Computed values

According to PBEsol, LaCuAg3Si2 (Amm2) (-1.5% biaxial strain parallel to (001)) has a DOS near EF (about ±0.2 eV) of 0.317 states/eV per atom and a half-trace of the in-plane stress tensor (compression negative) of -1.927 GPa.
At the HSE06+D3 level, BaIn2O4 (R-3m) (remark: doubtful: two programs disagree under rev-vdW-DF2) shows a theoretical min. direct gap of 2.719 eV. In experiments on BaIn2O4 (monoclinic, P21/c), the band gap is 2.8 eV (powder, diffuse reflectance).
At the optPBE-vdW level, Np2Rh2Zn (P4/mbm) shows a V/N of 20.0 Å^3/atom.
According to PBEsol, Zr3Pt2NiGe3 (P3m1) (-0.5% biaxial strain parallel to (11-20)) (remark: doubtful) has an effective mass of electrons of 1.14 m0.